With r²SCAN, we obtain for KRb3Te2Br8I4 (space group Pm) a formation energy of -1.21 eV per atom.
With LDA, we obtain for a sheet of Mo2SeTe3 (space group Cm) (1 layer) (remark: doubtful: it includes the strain energy of another functional's geometry) a formation energy of -0.34 eV per atom.
With MACE-MPA-0 (machine-learned potential), we obtain for BaSrCa4O6 (space group C2/m) a formation energy of -2.90 eV per atom.
Calculations on Au2CuIn (space group I4/mmm) with r²SCAN yield a formation energy of -0.11 eV per atom.
With PET-OMat-S (machine-learned potential), we obtain for RhCo (space group P4/mmm) a formation energy of 0.07 eV per atom.
Calculations on CuGa3Ge (space group P3121) with PET-OMat-S (machine-learned potential) yield a formation energy of 0.02 eV per atom.
Calculations on Sc6InN7 (space group I4/mmm) with GGA-PBEsol yield a formation energy of -1.73 eV per atom.
With PET-MAD-S 1.6 (machine-learned potential), we obtain for Ga2SeTe2 (space group Cc) a formation energy of -0.51 eV per atom.
With GGA-PBEsol, we obtain for FrZnBi (space group P-6m2) a formation energy of -0.22 eV per atom.
With GGA-PBEsol, we obtain for Sr2In3GaS8 (space group P222) a formation energy of -1.06 eV per atom.
Calculations on a nanosheet of Pt4SSe4Te3 (space group Pm) (thickness 1 layer) with LDA (remark: doubtful: it includes the strain energy of another functional's geometry) yield a formation energy of -0.22 eV per atom.
With r2SCAN+SOC, we obtain for Y3Au2Ga (space group P4/mmm) (remark: doubtful: it includes the strain energy of another functional's geometry) a formation energy of -0.87 eV per atom.
Calculations on a nanosheet of MgBi2Te4 (space group R-3m) (thickness 1 layer) with LDA (remark: doubtful: it includes the strain energy of another functional's geometry) yield a formation energy of -0.35 eV per atom.
With r2SCAN+SOC, we obtain for Ba2N2At (space group C2/c) (remark: doubtful: it includes the strain energy of another functional's geometry) a formation energy of -1.06 eV per atom.
With HSE06, we obtain for Y8Ti (space group I4/mmm) (remark: doubtful: it includes the strain energy of another functional's geometry) a formation energy of 0.16 eV per atom.
Calculations on HfNbSeSTe2 (space group P1) with r2SCAN+rVV10 (remark: doubtful: it includes the strain energy of another functional's geometry) yield a formation energy of -1.03 eV per atom.
Calculations on UNi2 (space group P63/mmc) with SevenNet-0 (machine-learned potential) yield a formation energy of -0.27 eV per atom. In experiments on UNi2 (P63/mmc), the formation enthalpy is -113.7 kJ/mol, or -0.3927 eV/atom (295 K, solution calorimetry in liquid aluminium).
Calculations on BaMg2AgZn (space group I4mm) with MS0 (remark: doubtful: it includes the strain energy of another functional's geometry) yield a formation energy of -0.21 eV per atom.
Calculations on Ta2RuSi2 (space group C2/m) with r²SCAN yield a formation energy of -0.58 eV per atom.
With rVV10, we obtain for chromium thiophosphate (CrPS4) (space group C2/m) a formation energy of -0.55 eV per atom.
Calculations on Zr2SnTiTe8 (space group C2/m) with PET-MAD-S 1.6 (machine-learned potential) (remark: doubtful: it includes the strain energy of another functional's geometry) yield a formation energy of -0.76 eV per atom.
With LDA, we obtain for Cs2CdGeS2O2 (space group C2) (remark: doubtful: it includes the strain energy of another functional's geometry) a formation energy of -1.33 eV per atom.
Calculations on zirconium pentatelluride (ZrTe5) (space group Cmcm) with r2SCAN+rVV10 yield a formation energy of -0.57 eV per atom.
With LAK, we obtain for Ti2RhPtGa2 (space group P-6m2) (remark: doubtful: it includes the strain energy of another functional's geometry) a formation energy of -0.78 eV per atom.
With GGA-PBEsol, we obtain for Li3UO4 (space group I4/mmm) a formation energy of -2.59 eV per atom.
With OFR2, we obtain for Ru2RhPt (space group P4mm) (remark: doubtful: it includes the strain energy of another functional's geometry) a formation energy of 0.00 eV per atom.
Calculations on C4N2H12Cl (space group P21/c) with LDA (remark: doubtful: it includes the strain energy of another functional's geometry) yield a formation energy of -0.41 eV per atom.
Calculations on ScTi2NbC4 (space group Imma) with PET-OMAD-S (machine-learned potential) yield a formation energy of -0.78 eV per atom.
Calculations on Al3BAs3P (space group Cm) with PET-MAD-S 1.6 (machine-learned potential) yield a formation energy of -0.40 eV per atom.
Calculations on BaCuPd2O4 (space group Ama2) with MACE-MPA-0 (machine-learned potential) yield a formation energy of -1.09 eV per atom.
With PET-MAD-S 1.6 (machine-learned potential), we obtain for V3C (space group Cmcm) a formation energy of -0.39 eV per atom.
Calculations on τ4-FeAl3Si2 (space group Pbcn) with r2SCAN+rVV10 yield a formation energy of -0.16 eV per atom.